PBEsol predicts that the neutral C$_{i}$ defect in MgPd$_2$Cu (space group P4/mmm) (supercell size: 32 atoms) has a DOS within ~0.4 eV of E$_F$ of 0.274 states/eV per atom.
PBEsol+DMFT predicts that the neutral Ga$_{Rh}$ defect in TaRhCuGa (space group F$\bar{4}$3m) (supercell size: 32 atoms) has a largest local d moment surviving at long times in the paramagnet of 0.066 μ_B and a highest instantaneous on-site magnetic moment of the d electrons of 1.214 μ_B.
r2SCAN predicts that a (101)-oriented slab of FeAu$_4$ (approx. thickness: 8 Å, orientation: {551} (parent cubic basis), substitution: Cu for outermost Au) has an electron work function of 4.8 eV.
vdW-DF2 gives the Tl$_{In}$ defect in In$_2$CuMnS$_4$ (space group I$\bar{4}$2m) (1 in every 8 substituted) a maximum atom-resolved spin moment of 4.340 μ_B.
HSE06 predicts that CaMg$_4$La$_5$(110) surface (space group P4/mmm) (thickness t = 8.3 Å) (remark: doubtful: it includes the strain energy of another functional's geometry) has a surface energy γ of 0.8 J/m².
HISS predicts that a 2D sheet of In$_2$Te$_5$ (space group C2/m) (number of layers: 4) has a conduction band minimum below the vacuum level of 4.0 eV.
r2SCAN+D4 predicts that the H$_{N}$ defect (site 2 of 2) in Al$_8$C$_3$N$_4$ (space group R$\bar{3}$m) (1 in every 12 substituted) has a DOS within ~0.4 eV of E$_F$ of 0.088 states/eV per atom.
r2SCAN gives the Ag$_{Pd}$ defect (4-fold site) in Pd$_7$BiAs$_2$ (space group Fmmm) (1 in every 21 substituted) a substitution energy of 1.0 eV.
r2SCAN predicts that ZrWTa$_2$C$_4$ (space group P$\bar{1}$) has a DOS within ~0.4 eV of E$_F$ of 0.344 states/eV per atom.
r2SCAN predicts that the neutral Mg$_{Nb}$ defect in MgNbZn$_2$ (space group P4/mmm) (supercell size: 32 atoms) has a DOS within ~0.4 eV of E$_F$ of 0.315 states/eV per atom.
BEEF-vdW predicts that a neutral C interstitial in MgLa2Au3Ga4 (space group P-4m2) (30-atom cell) has a DOS within ~0.4 eV of E$_F$ of 0.470 states/eV per atom.
MACE-MPA-0 (machine-learned potential) predicts that the (110) surface of MgMnAu2 (space group P4/mmm) (4.5 Å film) has a surface energy γ of 0.8 J/m².
HSE12s predicts that the point defect Te<sub>Se</sub><sup>0</sup> (site 2 of 2) in Pt<sub>3</sub>SSe<sub>4</sub>Te (space group P3) (27-atom host supercell) has a DOS within ~0.4 eV of E$_F$ of 0.142 states/eV per atom.
r2SCAN gives Rb$_2$ZnAsH (space group P2$_1$/m) a calculated energy gap of 1.9 eV.
r2SCAN+SOC predicts that Ba$_3$Sc$_2$O$_7$ (space group I4/mmm) (remark: doubtful: a missing or small moment may come from starting with too little spin, or none) has a DOS within ~0.4 eV of E$_F$ of 0.936 states/eV per atom.
HSE12s predicts that Co$_2$GaGe(110) surface (space group Fm$\bar{3}$m) (thickness t = 8.1 Å) has a DOS within ~0.2 eV of E$_F$ of 0.136 states/eV per atom, a spin polarization near the Fermi level of 65.25 % and a maximum atom-resolved spin moment of 1.947 μ_B.
AM05 predicts that BaPdS$_2$(110) surface (space group Cmcm) (thickness t = 5.7 Å) has a conduction band minimum below the vacuum level of 2.5 eV.
HSE06 predicts that the neutral V$_{Cu}$ defect in YbCuSb (space group P6$_3$/mmc) (supercell size: 24 atoms) (remark: doubtful) has a DOS within ~0.4 eV of E$_F$ of 0.285 states/eV per atom.
SevenNet-0+D3(BJ) (machine-learned potential) gives the I$_{Se}$ defect in 1T-HfSe$_2$ (1 in every 18 substituted) a substitution energy of 0.1 eV.
r2SCAN gives PtAgCu$_2$(11$\bar{2}$0) surface (space group R$\bar{3}$m) (thickness t = 4.1 Å) an electron work function of 4.6 eV.
r2SCAN predicts that the Fe$_{Mn}$ defect (site 2 of 2) in Rb$_2$Mn$_3$O$_4$ (space group P$\bar{1}$) (1 in every 12 substituted) (remark: not the ground state) has a calculated maximum bandgap in the neighbourhood of the Fermi energy of 0.295 eV and a calculated ε(lowest unoccupied) − ε(highest occupied) of 0.295 eV.
HSE06 gives Au substituting for V in scheelite-type LuVO4 (space group I41/a) (12.5% Au) (remark: doubtful: the cell's symmetry or starting geometry may have kept it from a lower structure) a calculated maximum bandgap in the neighbourhood of the Fermi energy of 1.345 eV, a calculated ε(lowest unoccupied) − ε(highest occupied) of 1.345 eV, a total spin moment m$_s$ of the cell of 2 μ_B and a maximum atom-resolved spin moment of 0.459 μ_B. Measurements on undoped LuVO4 (I41/amd) find a band gap of 3.87 eV (luminescence excitation spectra).
r2SCAN predicts that the neutral Cu$_{i}$ defect in ordered Sn$_{0.5}$Ge$_{0.5}$ (space group P$\bar{6}$m2) (supercell of 36 atoms, under germanium-rich conditions) (remark: doubtful) has a defect formation energy of 1.4 eV.
HSE06+D3 gives Zn2SnGeS6 (space group R3) an E$_{mix}$ (ref. ZnGeS$_3$ and ZnSnS$_3$, both R$\bar{3}$) of 7.166 meV atom⁻¹.